First-principles data

compound, symmetry, case, functional, result, experiment
ilmenite-type calcium metaplumbate, R-3, -, r²SCAN, bulk modulus 117 GPa, -
Rh16(BO3)15(NO3), R3, -, B3LYP, formation energy -1.75 eV per atom, -
La5IrAs4, I4/m, -, r2SCAN+rVV10, formation energy -1.54 eV per atom, -
KNa2Cu2AgP2, P-3m1, -, r²SCAN, calculated least direct gap 0.72 eV, -
LiBaSrMg2AlN4, P2_1/m, -, r²SCAN, electronic permittivity by r2SCAN 5.57, -
Rb5K2Ag8V5O20, C2, -, r2SCAN+rVV10, electron effective mass 1.66 electron masses, -
Lu8Zr7N6, P-31m, "V_N^0, nitrogen-rich environment", r²SCAN, formation energy 4.81 eV, -
(As4S6)(S8)3, R3, -, r2SCAN+rVV10, magnetic moment 0.00 μB per atom, -
Ni4O3, P4/mmm, -, r²SCAN, volume 9.3 Å³ per atom, -
antiperovskite manganese nickel nitride, -, -, r²SCAN, density 6.75 g/cm³; energy above competing phases 53 meV/atom; cohesive energy 4.19 eV/atom; states at Fermi level 0.56 per eV per atom, -
Ni3InC, Cmcm, -, r²SCAN, bulk modulus 157 GPa, -
Li6O2Te, Pnma, -, HSE, calculated band gap 4.55 eV, -
MgIn4Te4, P-3m1, -, r2SCAN+rVV10, formation energy -0.48 eV per atom, -
α-barium metaborate, -, -, r²SCAN, calculated least direct gap 5.15 eV, -
CuAl, P2_13, (1 1 0) facet, r²SCAN, surface energy 1.21 J/m², -
SrGe6N8, Imm2, -, r²SCAN, formation energy -0.33 eV per atom, -
ZrRh2SnSb2, P-4m2, (0 0 1) facet, RPBE, adsorption energy of CO by RPBE -1.18 eV; adsorption energy of CH3 by RPBE 0.87 eV; adsorption energy of CO less that of CH3 by RPBE -2.05 eV, -
RbBiO2, C2/c, -, G0W0@r2SCAN (with r2SCAN's spin-orbit coupling added), calculated least direct gap by G0W0 with spin-orbit coupling 3.74 eV; calculated excess of the least direct gap over the band gap by G0W0 with spin-orbit coupling 0.00 eV, -
ZnAl2O4 spinel, Fd-3m, -, an optimally tuned hybrid (PBE-based), tuned share of exact exchange at short range 33.9 %; spread of the Wannier function that it's tuned on 0.84 Å², -
InGa2F9, P321, -, HSE, calculated least direct gap 7.00 eV, -
CsZn2ScS4, P-3m1, -, r2SCAN+rVV10, magnetic moment 0.00 μB per atom, -
Li2CdCl4, Fd-3m, -, r²SCAN, electronic permittivity by r2SCAN 2.99, -
Sr3TiN3H, Cmcm, -, HSE, calculated least direct gap 1.73 eV, -
Na2SO4, P6222, -, r2SCAN+rVV10, volume 12.8 Å³ per atom, Na2SO4 (Cmcm): volume 12.57 Å³/atom (diffraction)